Task: estimate the r²SCAN+rVV10 result for CdSn3O4 (Pmm2) (remark: without LO-TO splitting).
Answer: highest zone-center phonon frequency 522 cm⁻¹

Q: What does optB88-vdW give for GaGe2SbSe5 (P3m1) (on the lattice of ScGe2SbSe5)?
A: The density of states within about 0.2 eV of the Fermi level is 0.333 states/eV per atom.

Task: estimate the r2SCAN result for Sr6AlFeO2 (Fm-3m) (-1.5% uniaxial strain along [111]) (remark: doubtful).
Answer: volume 27.4 Å³ per atom

Task: estimate the DD-RSH-CAM+SOC result for Li₆YLuAs₄ (lithium yttrium lutetium arsenide) (C2/m) (under biaxial strain of +3% in the (100) plane).
Answer: computed band gap 0.58 eV

Q: What does r²SCAN+D4 give for Cd2 In1 N4 P1 (Pmn2₁)?
A: The volume is 13.3 Å³ per atom.

Task: estimate the PET-OMat-S (machine-learned potential) result for Na2AgTlBr6 (R3).
Answer: volume 30.9 Å³ per atom

Q: What does PET-OMat-S (machine-learned potential) give for ZrMoN₂ (zirconium molybdenum nitride) (P312)?
A: The bulk modulus is 268 GPa.

Task: estimate the LDA result for ordered Hf₀.₅Zr₀.₅S₂ (P-3m1) ((0001)-plane biaxial strain: +2.25%, cell clamped out of plane).
Answer: energy relative to the unstrained cell 10.38 meV/atom and mean in-plane stress, positive in tension 3.636 GPa

Task: estimate the r2SCAN result for ordered La₃As₁.₅P₀.₅ (Cm).
Answer: volume 33.6 Å³ per atom

Task: estimate the optB88-vdW result for Hf3MoN4 (I4/mmm) (remark: doubtful: it includes the strain energy of another functional's geometry).
Answer: formation energy -1.68 eV per atom

Q: What does HSE06 give for As3 Be1 Cd1 Sb1 Sn2 (Cm) (remark: doubtful: it includes the strain energy of another functional's geometry)?
A: The formation energy is -0.17 eV per atom.

Q: What does PBEsol give for the Pt-Ni-Ga compound Pt₂NiGa (P4/mmm)?
A: The net magnetic moment is 0.13 μB per atom.

Task: estimate the PBEsol result for Cd4 S3 Se1 Te2 Zn2 (C2).
Answer: volume 26.2 Å³ per atom

Task: estimate the r²SCAN+D3(BJ)-ATM result for BaY₂O₄ (barium yttrium oxide) (Fd-3m).
Answer: static dielectric constant 14.5

Task: estimate the SCAN result for Sc₂AlN₃ (scandium aluminum nitride) (P-3m1) (under biaxial strain of -1.5% in the (0001) plane).
Answer: volume 10.1 Å³ per atom

Task: estimate the mBJ result for Cd3 Hg1 S1 Te3 (Pm) (pressure: 6 GPa).
Answer: computed smallest direct gap 1.306 eV

Task: estimate the PBEsol on HSE06 bands + SOC result for ordered GaSe₀.₅S₀.₅ (R3m).
Answer: electron mobility at 300 K (mean over directions) 102.0 cm²/(V s), electron mobility at 300 K (in the basal plane) 101.0 cm²/(V s), electron mobility at 300 K (along c) 103.8 cm²/(V s), electron mobility at 300 K (in the strained plane, on average) 101.0 cm²/(V s), electron mobility at 300 K (normal to the strained plane) 103.8 cm²/(V s) and hole mobility at 300 K (mean over directions) 79.42 cm²/(V s)
In experiments on GaSe0.5S0.5 (alloy, P63/mmc), the electron mobility is 80 cm²/(V s) (1.5e+12 carriers per cm³, 295 K, Hall mobility, Hall effect).

Q: What does r²SCAN+rVV10 give for VSnTaS₆ (vanadium tin tantalum sulfide) (P3m1)?
A: The density is 4.984 g/cm³, the mean distance to the nearest neighbour is 2.467 Å, the lattice constant a is 3.451 Å, the lattice constant c is 17.54 Å and the mean distance from the V site to its 6 nearest neighbours is 2.404 Å.

Q: What does MACE-MPA-0 (machine-learned potential) give for the La-Hf-Ni compound LaHfNi₂ (Amm2)?
A: The bulk modulus is 68 GPa.

Q: What does r²SCAN+D3(BJ) give for PoTeCl2 (C2/m)?
A: The computed band gap is 0.73 eV.

Q: What does GFN1-xTB (tight binding) give for hexagonal BN (uniaxial strain ∥ [1-100]: +1.5%, transverse dimensions constant)?
A: The energy relative to the unstrained cell is 5.303 meV/atom and the uniaxial stress, positive in tension is 11.98 GPa.

Task: estimate the PBEsol result for cotunnite-type CaH₂.
Answer: shear modulus (Hill average) 35.02 GPa, Young's modulus (Hill average) 85.23 GPa, Poisson's ratio (Hill average) 0.217, longitudinal speed of sound in a polycrystal 6.892 km/s and transverse speed of sound in a polycrystal 4.144 km/s

Q: What does r2SCAN give for ThCr2Si2-type GdIr₂Si₂?
A: The net magnetic moment is 0.00 μB per atom.

Q: What does PBEsol give for Ti2NiH2 (I4/mmm)?
A: The formation energy is -0.47 eV per atom.

Task: estimate the r²SCAN+D3(BJ)-ATM result for LiNbO3-type MgTiO₃ (R3c).
Answer: computed smallest direct gap 4.055 eV
When MgTiO3 (geikielite, R-3) is measured, the band gap is 3.7 eV.

Task: estimate the r2SCAN result for Li4SrAs2 (R-3m).
Answer: lattice constant a 4.401 Å, lattice constant c 24.05 Å, density 3.276 g/cm³ and mean distance to the nearest neighbour 2.676 Å

Q: What does PBEsol give for Ni₂AuSi (nickel gold silicide) (P4/mmm) (constrained to the Ni₂AuGa lattice)?
A: The mean Fermi velocity is 3.065 10⁵ m/s, the Drude plasma energy (mean over directions) is 4.436 eV, the Drude plasma energy (in the basal plane) is 4.636 eV and the resistivity times mean free path, ρλ (mean over directions) is 9.140 10⁻¹⁶ Ω m².

Q: What does r2SCAN give for NbW2Mo9 (Immm) (-0.75% biaxial strain in the (010) plane)?
A: The density of states within about 0.4 eV of the Fermi level is 0.532 states/eV per atom, the energy relative to the unstrained cell is 2.614 meV/atom and the mean in-plane stress, positive in tension is -3.562 GPa.

Task: estimate the optB88-vdW result for LiScBr₄ (lithium scandium bromide) (P2/m) (remark: without LO-TO splitting).
Answer: highest zone-center phonon frequency 324 cm⁻¹

Task: estimate the PBEsol result for Ba1 O6 Sr1 Te1 Zn1 (F-43m).
Answer: mean electron effective mass 0.21 electron masses

Q: What does BEEF-vdW give for Zr5VAu2 (P-4m2) (remark: not the ground state)?
A: The volume is 20.2 Å³ per atom.

Q: What does PET-OMat-S (machine-learned potential) give for Nb2Mo4RuPt (Pmmm)?
A: The lowest optical phonon at the zone centre (negative if imaginary) is 92.30 cm⁻¹.